KLiMoO4·H2O (Pbca): theory against experiment

Volume
- experiment: 13.18 Å³/atom (293 K, diffraction)
- calculated, r²SCAN: 13.04 Å³/atom